First-principles data

* periclase (magnesium monoxide): r²SCAN Poisson's ratio (Hill average) 0.182, longitudinal speed of sound in a polycrystal 9.900 km/s, transverse speed of sound in a polycrystal 6.175 km/s, elastic Debye temperature 965.8 K; vs experiment: Poisson's ratio = 0.18 (298 K), longitudinal speed of sound = 9.708 km/s (rock salt, 298 K, Hill average of single-crystal elastic constants, ultrasonic pulse), transverse speed of sound = 6.041 km/s (periclase, 298 K, isotropic average from single crystal, ultrasonic interferometry), Debye temperature = 945 K (300 K, from elastic constants)
* manganese(IV) oxide (MnO₂) in Fd-3m, No. 227: r²SCAN (remark: not the ground state) Poisson's ratio (Hill average) 0.233, longitudinal speed of sound in a polycrystal 6.989 km/s, transverse speed of sound in a polycrystal 4.122 km/s, elastic Debye temperature 614.3 K
* SnCl4 in P-43m: DFT-LDA Poisson's ratio (Hill average) 0.277
* Mg₄O₈SiSn in F-43m, No. 216: DFT-LDA Poisson's ratio (Hill average) 0.285, longitudinal speed of sound in a polycrystal 7.994 km/s, transverse speed of sound in a polycrystal 4.383 km/s, elastic Debye temperature 670.1 K
* B1 indium mononitride, in the ZrN lattice: GGA-PBEsol Poisson's ratio (Hill average) 0.275, longitudinal speed of sound in a polycrystal 6.688 km/s, transverse speed of sound in a polycrystal 3.723 km/s, elastic Debye temperature 542.1 K; vs experiment: unstrained InN (P63mc): Debye temperature = 674 K (300 K)
* cesium hexaiodozirconate (Cs₂ZrI₆) in Fm-3m, No. 225: GGA-PBE Poisson's ratio (Hill average) 0.276, longitudinal speed of sound in a polycrystal 1.760 km/s, transverse speed of sound in a polycrystal 0.979 km/s, elastic Debye temperature 88.82 K
* CaIn in Pm-3m, No. 221: GGA-PBEsol Poisson's ratio (Hill average) 0.250, longitudinal speed of sound in a polycrystal 3.829 km/s, transverse speed of sound in a polycrystal 2.211 km/s, elastic Debye temperature 242.6 K
* Hf₂N₄Si in Fd-3m, No. 227, in the Ge₂SiN₄ lattice: GGA-PBEsol Poisson's ratio (Hill average) 0.379, longitudinal speed of sound in a polycrystal 7.976 km/s, transverse speed of sound in a polycrystal 3.523 km/s, elastic Debye temperature 561.1 K
* Cl₆CsHfRb in F-43m, No. 216: GGA-PBE Poisson's ratio (Hill average) 0.283, longitudinal speed of sound in a polycrystal 2.114 km/s, transverse speed of sound in a polycrystal 1.163 km/s, elastic Debye temperature 120.4 K
* diamond cubic Si in Fd-3m: rSCAN Poisson's ratio (Hill average) 0.211, Vickers hardness (empirical estimate) 10.53 GPa, longitudinal speed of sound in a polycrystal 9.047 km/s, transverse speed of sound in a polycrystal 5.478 km/s, elastic Debye temperature 663.2 K; vs experiment: Poisson's ratio = 0.28 (diamond cubic, 300 K, (100) orientation), Knoop hardness = 1150 kgf/mm² (diamond, 300 K), longitudinal speed of sound = 9 km/s (cubic), transverse speed of sound = 5.84 km/s (approximate, anisotropic), Debye temperature = 625 K (approximate value)
* Cl₆HfNb in Fm-3m, No. 225: RPBE Poisson's ratio (Hill average) 0.289, longitudinal speed of sound in a polycrystal 5.075 km/s, transverse speed of sound in a polycrystal 2.765 km/s, elastic Debye temperature 294.7 K
* rock-salt lead monotelluride: DFT-LDA Poisson's ratio (Hill average) 0.236, longitudinal speed of sound in a polycrystal 3.233 km/s, transverse speed of sound in a polycrystal 1.901 km/s, elastic Debye temperature 197.4 K; vs experiment: Poisson's ratio = 0.26, longitudinal speed of sound = 2900 m/s, or 2.9 km/s (NaCl type), transverse speed of sound = 1610 m/s (300 K, ultrasonic pulse-echo), Debye temperature = 130 K (calorimetric, average over 20-260 K)
* gray tin (elemental tin): GGA-PBEsol Poisson's ratio (Hill average) 0.279, Vickers hardness (empirical estimate) 3.324 GPa, longitudinal speed of sound in a polycrystal 3.556 km/s, transverse speed of sound in a polycrystal 1.968 km/s, elastic Debye temperature 200.2 K; vs experiment: Debye temperature = 210 K (gray); Sn (I41/amd): longitudinal speed of sound = 3390 m/s (polycrystal), transverse speed of sound = 1.67 km/s (298 K, rolled); Sn (bct, I41/amd): Vickers hardness = 5 kgf/mm² (annealed); Sn (beta (white tin), I41/amd): Poisson's ratio = 0.33
* C₇Si in P-43m, No. 215: GGA-PBE Poisson's ratio (Hill average) 0.121, Vickers hardness (empirical estimate) 51.02 GPa, longitudinal speed of sound in a polycrystal 15.25 km/s, transverse speed of sound in a polycrystal 10.02 km/s, elastic Debye temperature 1715 K
* rock-salt muriate of potash: GGA-PBE Poisson's ratio (Hill average) 0.259, longitudinal speed of sound in a polycrystal 3.882 km/s, transverse speed of sound in a polycrystal 2.216 km/s, elastic Debye temperature 229.8 K; vs experiment: Poisson's ratio = 0.29 (rocksalt), longitudinal speed of sound = 3.93 km/s (from the elastic moduli and density), transverse speed of sound = 2.178 km/s (NaCl structure, polycrystal, derived from elastic constants and density, VRH average), Debye temperature = 227 K (from elastic constants)
* α-dilithium oxide: GGA-PBE Poisson's ratio (Hill average) 0.172, longitudinal speed of sound in a polycrystal 9.126 km/s, transverse speed of sound in a polycrystal 5.746 km/s, elastic Debye temperature 922.2 K
* zinc-blende hafnium(IV) carbide: LAK Poisson's ratio (Hill average) 0.360; vs experiment: HfC (Fm-3m): Poisson's ratio = 0.18 (298 K)
* zinc-blende cadmium(II) telluride in F-43m, No. 216: WC Poisson's ratio (Hill average) 0.347, longitudinal speed of sound in a polycrystal 3.229 km/s, transverse speed of sound in a polycrystal 1.564 km/s, elastic Debye temperature 161.6 K; vs experiment: Poisson's ratio = 0.4, longitudinal speed of sound = 3.35 km/s (zincblende), transverse speed of sound = 1.7 km/s (zincblende, 300 K), Debye temperature = 160 K (zincblende, calorimetric, low-temperature limit)
* cubic perovskite lead metastannate, at 5 GPa: rVV10 Poisson's ratio (Hill average) 0.281, longitudinal speed of sound in a polycrystal 5.679 km/s, transverse speed of sound in a polycrystal 3.133 km/s, elastic Debye temperature 434.2 K
* C₄Hf₃V in Pm-3m, No. 221: GGA-PBEsol Poisson's ratio (Hill average) 0.207, longitudinal speed of sound in a polycrystal 6.694 km/s, transverse speed of sound in a polycrystal 4.066 km/s, elastic Debye temperature 591.9 K
* cubic perovskite magnesium titanium trioxide: PBE+U Poisson's ratio (Hill average) 0.293, longitudinal speed of sound in a polycrystal 9.153 km/s, transverse speed of sound in a polycrystal 4.951 km/s, elastic Debye temperature 732.6 K; vs experiment: MgTiO3 (R-3): Debye temperature = 687 K (from elastic constants, from the density and sound velocities measured by Liebermann); MgTiO3 (ilmenite structure, R-3): longitudinal speed of sound = 8.38 km/s (polycrystal), transverse speed of sound = 4.49 km/s (polycrystal)
* double perovskite caesium silver indium bromide: r²SCAN Poisson's ratio (Hill average) 0.317
* SC16 aluminium arsenide: GGA-PBEsol Poisson's ratio (Hill average) 0.255, Vickers hardness (empirical estimate) 6.348 GPa, longitudinal speed of sound in a polycrystal 5.629 km/s, transverse speed of sound in a polycrystal 3.229 km/s, elastic Debye temperature 387.1 K; vs experiment: AlAs (F-43m): Poisson's ratio = 0.27, Knoop hardness = 5 GPa, longitudinal speed of sound = 5.7 km/s (approximate, derived from GaAs/AlAs superlattice line frequencies with elastic model, along growth axis, Raman folded acoustic phonons); AlAs (cubic, F-43m): Debye temperature = 417 K (300 K)
* Sn3As4 in P-43m: GGA-PBEsol Poisson's ratio (Hill average) 0.272, longitudinal speed of sound in a polycrystal 3.600 km/s, transverse speed of sound in a polycrystal 2.016 km/s, elastic Debye temperature 221.4 K